formula & space group & case & lab value & functional & remark & result \\
\hline
cubic zirconium dodecaboride (ZrB12) & No. 225 & (001) slab, 11.1 Å film & - & PBEsol & - & WF 5.31 eV \\
tetragonal ordered Ge0.5Si0.5O2 & No. 113 & neutral Ge vacancy, 24-atom cell & - & B3LYP & - & calculated largest energy gap near the Fermi level 3.062 eV; calculated HOMO-LUMO gap 0.319 eV; net μ_spin per cell 4 μB; highest spin magnetic moment among all atomic sites 0.515 μB \\
tetragonal thallium gallium ditelluride (TlGaTe2) & No. 140 & (100) slab, 8.4 Å film & - & PBEsol & - & surface energy γ 0.20 J/m^2 \\
monoclinic Bi3SbTe6 & No. 6 & nanosheet, 1 layer & - & PBE+D3 & doubtful & ionization potential (IP) 5.28 eV \\
monoclinic Al4GaInN6 & No. 8 & - & - & r²SCAN & doubtful & direction-averaged hole mass mh (harmonic mean) 0.919 m0 \\
In2AlGaSSe3 & P3m1 & - & - & r2SCAN+D3(BJ) & - & volume 26.1 Å³ per atom \\
orthorhombic HfSi6Ta2 & No. 21 & - & - & PBEsol & - & volume 14.7 Å³ per atom \\
rock-salt caesium chloride & - & Se dopant on a Cl site, 1 in 16 & - & PBE & doubtful & highest spin magnetic moment among all atomic sites 0.494 μB \\
trigonal HfSeTe & No. 156 & nanosheet, 3 layers & - & PBE+D3(BJ) & doubtful & WF 4.85 eV \\
IrRhAl4 & I4/mmm & neutral N interstitial, 24-atom cell, from the pure elements & - & PBE & - & E_form -0.94 eV \\
VRuO4 & Cmmm & (010) surface, 6.7 Å film & - & PBE & - & surface energy γ 0.44 J/m^2 \\
monoclinic NbSe2Ta2Te4 & No. 8 & - & - & optB88-vdW & - & D(E) averaged from about 0.4 eV below to about 0.4 eV above EF 0.380 states/eV per atom \\
monoclinic manganese thiophosphate (MnPS3) & No. 12 & nanosheet, 1 layer & - & rev-vdW-DF2 & not the ground state & energy of cleavage 0.29 J/m^2 \\
tetragonal lanthanum nickel borocarbide (LaNi2B2C) & No. 139 & (100) slab, 7.6 Å film & - & PBE & - & ⟨dNN⟩ 1.869 angstrom; geometric slab thickness excluding atomic radii 5.863 angstrom; separation of the closest pair of atoms 1.464 angstrom \\
triclinic In4O3Te3 & No. 1 & neutral O vacancy (site 3 of 3), 30-atom cell, from the pure elements & - & MACE-MPA-0 (machine-learned potential) & - & E_form 3.03 eV \\
ZrB2 & - & (11-20) film, about 9 Å thick, with Ti for the outermost Zr & - & r2SCAN+rVV10 & - & D(E) averaged from about 0.2 eV below to about 0.2 eV above EF 0.436 states/eV per atom \\
Al4P2AsSb & Pm & - & - & PBE & - & calculated largest energy gap near the Fermi level 0.642 eV; calculated HOMO-LUMO gap 0.642 eV \\
α-SnO & P4/nmm & sheet, 2 layers & - & vdW-DF-C09 & - & energy of cleavage 0.62 J/m^2 \\
orthorhombic NiPdSi2 & No. 25 & - & - & r²SCAN & - & enthalpy of formation -0.39 eV atom⁻¹ \\
monoclinic Hf2SSeTe4Zr & No. 8 & - & - & r2SCAN+rVV10 & doubtful: it includes the strain energy of another functional's geometry & formation energy referenced to the Cm phases of Hf2ZrSSe5 and Hf2ZrSTe5 3.524 meV atom⁻¹ \\
NiH & Fm-3m & (001) surface, 5.5 Å film & - & PBE & doubtful & D(E) averaged from about 0.2 eV below to about 0.2 eV above EF 0.611 states/eV per atom \\
tetragonal ordered Mg0.5Zn0.5GeSb2 & No. 82 & neutral Sb-on-Zn antisite, 32-atom cell, from the pure elements & - & PBE & doubtful: it includes the strain energy of another functional's geometry & E_form 1.67 eV \\
monoclinic ordered W0.5Mo1.5PtAg & No. 6 & Mg dopant on an Ag site (next to 2 Ag, 6 Mo and 4 Pt), 12.5% Mg & - & rev-vdW-DF2 & - & D(E) averaged from about 0.4 eV below to about 0.4 eV above EF 0.790 states/eV per atom \\
monoclinic AsPS4Sb4 & No. 8 & (010) slab, 5.9 Å film & - & PBEsol & - & ⟨dNN⟩ 2.390 angstrom; geometric slab thickness excluding atomic radii 4.546 angstrom; separation of the closest pair of atoms 2.165 angstrom \\
cubic nickel disilicide (NiSi2) & No. 225 & (110) slab, 7.6 Å film & - & PBEsol & - & surface energy γ 1.33 J/m^2 \\
tetragonal ordered Sn0.5Ge0.5S2 & No. 82 & In dopant on a Ge site, 1 in 5 & - & RPBE & - & net μ_spin per cell 0.969 μB; highest spin magnetic moment among all atomic sites 0.129 μB \\
H2ZnO2 & P-3m1 & - & H2ZnO2 (P212121): volume 10.69 Å³/atom (diffraction) & PET-MAD-S 1.6+D3(BJ) (machine-learned potential) & - & volume 7.9 Å³ per atom \\
trigonal ordered SnS1.25Se0.75 & No. 156 & nanosheet, 1 layer & - & HSE06@PBE & doubtful & CBM depth below vacuum 4.93 eV \\
Zn3S2Se & Imm2 & (100) surface, 5.7 Å film & - & HSE06@PBE & - & calculated band gap 3.32 eV \\
titanium(III) nitride (TiN) & - & - & formation enthalpy -338 kJ/mol (rock-salt (B1), 293 K) & LDA & doubtful: it includes the strain energy of another functional's geometry & enthalpy of formation -2.19 eV atom⁻¹ \\
monoclinic CdCuMgO4Zn & No. 6 & - & - & r²SCAN & - & net magnetic moment μ 0.12 μB per atom \\
rhombohedral AuCu4 & No. 166 & - & - & LDA & - & D(E) averaged from about 0.2 eV below to about 0.2 eV above EF 0.299 states/eV per atom \\